First-principles data

formula  symmetry  theory  remark  result  lab value
Co4Rh  I4/m  DFT (r2SCAN)  -  E$_f$ 0.01 eV/atom  -
BaZnOS  Cmcm  r2SCANh  -  calculated E$_g$ 3.35 eV  optical gap 3.9 eV (give or take 0.3, at an unstated temperature, by diffuse-reflectance spectroscopy)
HgNi$_4$Ce  F$\bar{4}$3m  DFT (r2SCAN)  the magnetic order is undecided  largest site-resolved magnetic moment 0.10 μB; magnetic polarization J 0.02 T; abs(P(E$_F$)) 12 %; E(lowest non-FM order) − E(FM) 0.0 meV per magnetic atom  -
PbHgO  P4/nmm  r2SCAN+rVV10  -  mean atomic volume 22.7 A^3/atom  -